Simulation summary

At the r2SCAN+rVV10 level, BaEu7Er8Te16 (R-3m) shows a formation energy from the elements of -1.73 eV/atom.
According to r2SCAN, the (1 1 1) surface plane of Bi<sub>2</sub>Au<sub>2</sub>Ca<sub>3</sub> (Cmmm) has an electron work function of 3.63 eV.
According to HSE06 with spin-orbit coupling where it matters, over all directions, AlAgO<sub>2</sub> (P6<sub>3</sub>/mmc) has an average electron effective mass of 0.54 m0.
At the r2SCAN+U level, triclinic CaNiP2O7 (P-1) shows a bulk modulus of 87 GPa.
At the r2SCAN level, ordered BeSn<sub>0.5</sub>Si<sub>0.5</sub>P<sub>2</sub> (I-4) shows a high-frequency dielectric constant ε<sub>∞</sub> (r2SCAN) of 9.33.
According to BEEF-vdW, Cu<sub>3</sub>Ni<sub>2</sub>La<sub>3</sub> (Cmcm) has an atomic volume of 22.0 A^3/atom.
At the the study of doping limits (r2SCAN+rVV10, against HSE06's band edges) level, C6H4N2S4 (P21/c) shows a p-type doping limit above the VBM of 0.39 eV.
At the r2SCAN level, FeZrSi (Pnma) shows an average energy of a set of vacancies of 2.60 eV.
At the r2SCAN level, Ga<sub>4</sub>Rh<sub>4</sub>Ca<sub>3</sub> (I-43m) shows an atomic volume of 19.9 A^3/atom.
At the r2SCAN+rVV10 level, K2S3 (Cmc21) shows an atomic volume of 26.3 A^3/atom. As measured, it has a volume of 27.08 Å³/atom (diffraction).
According to the study of doping limits (r2SCAN+rVV10, against HSE06's band edges), ordered Mg<sub>0.5</sub>Cd<sub>0.5</sub>Te (P-4m2) has an n-type doping limit below the conduction band minimum of 0.04 eV, a p-type doping limit above the VBM of 0.12 eV and a lesser of the p-type doping limit above E<sub>V</sub> and the n-type doping limit below E<sub>C</sub> of 0.04 eV.
At the G0W0 with the Bethe-Salpeter equation (from r2SCAN) level, BaAlBO<sub>3</sub>F<sub>2</sub> (P-62c) shows a computed optical bandgap at the G0W0/BSE level of 8.72 eV, a lowest G₀W₀-BSE excitation energy at Q = 0 of 8.79 eV and a computed excitonic binding energy entering the optical bandgap of 1.37 eV. In experiments on it, the optical gap is 7.52 eV (UV absorption edge).
At the r2SCAN level, CaRh6GeSb3 (P-6m2) shows a modulus of rigidity (G) of 65 GPa and an elastic modulus of 173 GPa.
According to HSE06, Ga<sub>2</sub>MgSiN<sub>4</sub> (Pmn2<sub>1</sub>) (carriers: holes) has a smallest eigenvalue of the HSE06 hole effective mass tensor of 0.89 m0, a m<sub>h</sub>* in the heaviest direction (HSE06) of 1.66 m0, an assured DOS mass m<sub>d</sub>* for holes from HSE06 of 1.09 m0, a p-type Fermi surface complexity factor calculated with the HSE06 hybrid functional of 1.1, an assured N<sub>v</sub>*K* for holes (HSE06) of 1.0 and a smallest HSE06-calculated vertical energy distance from the hole band to the next band near the VB edge of 0.05 eV.
At the r2SCAN+U level, Mo2O5 (I-4) shows a crystal density of 4.78 g cm⁻³.
According to r2SCAN, fcc Cd has an atomic volume of 21.7 A^3/atom. Experimentally, Cd (P63/mmc) has a volume of 21.59 Å³/atom (diffraction).
At the revTPSS level, Ni5Ge3 (C2/c) shows an atomic volume of 11.9 A^3/atom.
At the r2SCAN+rVV10 level, the (0 1 0) surface plane of CdHg<sub>2</sub>S<sub>3</sub> (Cmc2<sub>1</sub>) (remark: perhaps lowered by a distortion) shows a γ<sub>surf</sub> of 0.38 J/m^2.
At the PET-MAD, on structures that it relaxed and DFT didn't level, the (110) surface of RhCuAl2 (Fm-3m) (remark: on (110), next to Cu and Rh) shows a co-adsorption energy of neighbouring H<sub>2</sub> fragments from a machine-learning interatomic potential at its own optimised geometries of -0.22 eV.
At the LDA against the same mixture relaxed again level, Sn<sub>3</sub>NiHf<sub>5</sub> (P6<sub>3</sub>/mcm) (compare: mixture) shows a ΔE<sub>LDA</sub> vs. competing-phase mixture of 20 meV/atom.
According to r2SCAN+rVV10, ordered ZnTe<sub>0.75</sub>S<sub>0.25</sub> (Pmm2) has a modulus of rigidity (G) of 27 GPa and an elastic modulus of 70 GPa.
At the r2SCAN level, AlYN<sub>2</sub> (Pna2<sub>1</sub>) shows a formation energy from the elements of -1.61 eV/atom.
At the r2SCAN, against HSE06's band edges level, a Co<sub>Ga</sub> center in GaZn<sub>2</sub>CuTe<sub>4</sub> (I-42m) shows an E<sub>A</sub> − E<sub>V</sub> of 0.17 eV and a depth of the defect's deepest level from the nearer band edge of 0.17 eV.
According to r2SCAN, Al<sub>31</sub>SbN<sub>32</sub> (P-43m) has an atomic volume of 10.7 A^3/atom.